When ordered InTe0.25Se0.25S0.5 (P3m1) is calculated with rVV10, the bulk modulus B0 is 29 GPa.
We ran PBE on ordered SrZr0.5Hf0.5O3 (Amm2) (at 2 GPa) and found that its maximum first-shell O–neighbour separation r_max is 2.106 Å and its relative volume variation is -1.317 %.
When Mo3Co (Immm) is calculated with EAM (force field) (remark: not the ground state), the V/N is 15.0 Å^3/atom.
When TeMoO6 (P4/mmm) is calculated with SevenNet-0 (machine-learned potential) (remark: without LO-TO splitting), the highest-frequency Γ mode without LO–TO splitting is 805 cm⁻¹.
When BiCuOTe (P4/nmm) (+3% uniaxial strain along [001], other dimensions held) is calculated with PBE, the mean NN distance is 2.535 Å, the shortest Bi–neighbor distance in the first coordination shell is 2.381 Å and the maximum first-shell Bi–neighbour separation r_max is 2.381 Å.
We ran PBEsol on Li2TaNbO6 (R3) and found that its calculated direct gap Eg,dir is 4.067 eV.
We ran PET-MAD-S 1.6 (machine-learned potential) on TiGe2O6 (C2) (-3% uniaxial strain along [001]) and found that its V/N is 14.9 Å^3/atom.
When Fe2KSb2 (I4/mmm) is calculated with PBE (remark: doubtful), the electronic density of states near the Fermi level (within about 0.2 eV) is 0.384 states/eV per atom.
We ran r²SCANh on ordered Sr0.75Ca0.25Se (Cmmm) (-1.6% biaxial strain in the (001) plane) and found that its calculated direct gap Eg,dir is 3.100 eV.
When RuW (P4/mmm) is calculated with PBE, the lowest q = 0 optical phonon frequency ν_opt (minus sign if imaginary) is 138.6 cm⁻¹.
We ran MS2 on MnReYbSb2 (P3m1) (at 1 GPa) (remark: 4f moments left out) and found that its electronic density of states near the Fermi level (within about 0.2 eV) is 0.470 states/eV per atom, its spin polarization near the Fermi level is 36.12 % and its maximum local spin moment is 3.168 μ_B.
When rock-salt AgCl (Fm-3m) is calculated with GFN1-xTB (tight binding), the V/N is 21.7 Å^3/atom. In experiments on it, the volume is 21.33 Å³/atom (diffraction).